DFT results

Crystal; Space group; Case; Functional; Remark; Result; experiment
Co2HfSi2; I4/mmm; -; GGA-PBEsol; -; "elastic constant C33 356.6 GPa; elastic constant C44 120.5 GPa; Poisson's ratio (Hill average) 0.267; longitudinal speed of sound in a polycrystal 6.308 km/s; transverse speed of sound in a polycrystal 3.559 km/s; elastic Debye temperature 501.8 K"; -
In2GaAlN4; P-42m; -; r²SCAN; -; volume 13.1 Å³/atom; -
Sc₃IrGa₂AlGe₂; Amm2, No. 38; -; r²SCAN; -; energy of formation -0.90 eV/atom; -
Cd₂HgSTe₂; Cm, No. 8; -; PET-OMAD-S (machine-learned potential); -; energy of formation -0.34 eV/atom; -
CaCu₂SiTe₄; I4̄2m, No. 121; -; GW (G0W0@HSE06); doubtful: the k-mesh, or the interpolation on it, may be too coarse; calculated band gap 1.84 eV; -
ScPt2Ni; P4/mmm; -; LDA; -; lowest optical phonon at the zone centre (negative if imaginary) 114.8 cm⁻¹; -
LaAg2Au2; Immm; -; PET-OMat-S (machine-learned potential); -; highest zone-centre vibration of the computed cell 177.5 cm⁻¹; -
InGaSb2; P-4m2; +1.8% shear strain between [110] and [001]; GGA-PBEsol; -; "energy relative to the unstrained cell 0.897 meV/atom; shear stress 0.517 GPa"; -
AuBiW₂O₈; I4̄, No. 82; -; GGA-PBEsol; -; "shear modulus (Hill average) 9.15 GPa; Young's modulus (Hill average) 26.55 GPa; elastic constant C11 130.9 GPa; elastic constant C12 86.24 GPa; elastic constant C13 68.93 GPa"; -
SO₂; P2₁2₁2₁, No. 19; -; PET-OMat-S+D3(BJ) (machine-learned potential); without LO-TO splitting; top optical phonon 1250 cm-1; SO2 (Aea2): highest zone-centre phonon 1322 cm⁻¹ (infrared absorption)
CdHgZn₄Se₂Te₄; P2, No. 3; -; optB88-vdW; -; calculated band gap 0.00 eV; -
ScTiRh; P4/nmm, No. 129; -; GGA-PBEsol; -; "resistivity times mean free path, ρλ (in the basal plane) 13.77 10⁻¹⁶ Ω m²; resistivity times mean free path, ρλ (along c) 20.24 10⁻¹⁶ Ω m²; Poisson's ratio (Hill average) 0.297; longitudinal speed of sound in a polycrystal 5.310 km/s; transverse speed of sound in a polycrystal 2.855 km/s; elastic Debye temperature 367.4 K"; -